rigid-ion Morse (force field) run on ordered Sn0.5Ge0.5O2 in P2/c, (001)-oriented surface, 10.1 Å film finished: E_surf = 2.00 J/m²
revTPSS run on Al5BN4P2 in P3m1, neutral B interstitial (B(i)), 36-atom cell, from the pure elements (remark: doubtful: it includes the strain energy of another functional's geometry) finished: ΔEf = 0.74 eV
PBEsol run on Zr2Si (dizirconium silicide) in I4/mcm, substitutional Sc on the Zr site (ScZr), 1 in 16 finished: electronic DOS in a window of about ±0.4 eV centered on the Fermi energy = 0.626 states/eV per atom
r²SCAN run on CsRbZrF6 in P-3m1 finished: formation energy per atom = -3.70 eV per atom
PBEsol run on CrFeAs in P4/nmm, (100) surface, 8.9 Å film (remark: doubtful) finished: work function = 4.53 eV
HSE06@PBE run on chalcopyrite silver aluminum diselenide finished: calculated VBM–CBM gap = 2.20 eV [experiment: band gap 2.55 eV (chalcopyrite)]
r²SCAN run on ordered In0.2Ga0.8P0.6As0.4 in Cm, (010)-oriented surface, 7.9 Å film finished: ionisation energy = 5.40 eV
B3LYP run on ordered MgS0.5Se0.5 in P-4m2 finished: calculated widest gap in the density of states around EF = 4.328 eV, calculated energy gap between occupied and unoccupied states = 4.328 eV
rev-vdW-DF2 run on ScZr2C3 in I4/mmm, (001)-oriented surface, 20.8 Å film finished: work function = 4.60 eV
PBE0@PBE run on InI (indium monoiodide) in Cmcm finished: calculated min. direct gap = 2.009 eV
PBE run on ordered GeTe0.5S0.5, nanosheet finished: ionisation energy = 4.32 eV
PBE run on GeSi3 in Pmn21, (100) surface, 7.8 Å film, hydrogen-capped finished: conduction band minimum below the vacuum level = 3.48 eV
PBEsol run on ordered Sc0.8Al0.2N in Immm, (010)-oriented surface, 8.9 Å film finished: E_surf = 1.26 J/m²
r²SCAN run on ω-tungsten diboride finished: unit-cell parameter a = 3.015 angstrom, lattice parameter c = 13.96 angstrom [experiment: a = 2.983, c = 13.879 Å (diffraction)]
LDA run on CaZrAl2Pb2 in I4mm, (100) surface, 8.5 Å film finished: work function = 3.77 eV
PBE run on Hf2CSn MAX phase in P63/mmc, neutral N interstitial, 32-atom cell, from the pure elements (remark: doubtful: it includes the strain energy of another functional's geometry) finished: ΔEf = 0.39 eV
LDA+U run on CaPbTi2O6 in Pmm2 (remark: doubtful) finished: hole conductivity effective mass (directional harmonic mean) = 1.374 mₑ
r²SCAN run on LaNi2SnSi in I4mm finished: V/N = 18.5 Å3/atom
r²SCAN run on BaAgAs in P63/mmc, substitutional Si on the As site (SiAs), 1 in 8 finished: unit-cell parameter a = 4.597 angstrom, lattice parameter c = 9.146 angstrom, average nearest-neighbor distance at the 3-coordinate dopant site = 2.543 angstrom, relative change in mean atomic volume = 0.371 %
WC run on TaV2MoO6 in R3 (remark: doubtful: it includes the strain energy of another functional's geometry) finished: formation energy per atom = -2.17 eV per atom
revPBE run on BN (boron nitride) in Fmm2, nanosheet, 1 layer (remark: doubtful: it includes the strain energy of another functional's geometry) finished: formation energy per atom = -1.16 eV per atom
PET-OMat-S (machine-learned potential) run on RhPt in P4/mmm, neutral B interstitial, 32-atom cell, Rh-rich finished: ΔEf = -0.35 eV
LDA run on HfCoNiSi2 in P4/nmm, (100) surface, 7.4 Å film finished: work function = 4.83 eV
rev-vdW-DF2 run on Si3H in P-3m1 finished: V/N = 18.2 Å3/atom
r²SCAN run on TiCo2Mn in Fm-3m, (110)-oriented surface, 6.0 Å film (remark: doubtful) finished: work function = 4.54 eV
r²SCAN run on ordered W0.25Mo0.75Se2 in Pmm2, neutral vacancy on the Se sublattice (VSe) (site 3 of 4), 24-atom cell, from the pure elements (remark: doubtful: it includes the strain energy of another functional's geometry) finished: ΔEf = 2.86 eV
PBEsol run on hexagonal-diamond germanium, Sb substitutional (SbGe), under +1.5% of biaxial strain in the (0001) plane, 6.25% Sb finished: calculated energy gap between occupied and unoccupied states = 0.000 eV
PBEsol run on Zn2TiO4 in P4322, neutral Ti vacancy, 28-atom cell, from the pure elements finished: ΔEf = 13.52 eV
PBE run on ordered Ba0.5Sr0.5TiO3 in R3m, neutral vacancy on the O sublattice (VO) (6-fold site), 30-atom cell (remark: doubtful: the moment doesn't fit the electron count, so bands are partly filled on this k-mesh) finished: total spin magnetic moment of the cell = 0.792 μB, highest spin moment of any atom = 0.092 μB
r²SCAN run on Ni4Bi3AsP4 in P1 (remark: doubtful: it includes the strain energy of another functional's geometry) finished: formation energy per atom = -0.10 eV per atom
PBEsol run on hcp rhenium, (11-20)-oriented surface, 6.9 Å film finished: work function = 4.71 eV [experiment: work function 5.08 eV (single crystal, (11-20) face, clean surface, field emission)]
PBEsol run on anti-CdI2-type ditantalum carbide, (11-20)-oriented surface, 7.7 Å film finished: E_surf = 3.80 J/m²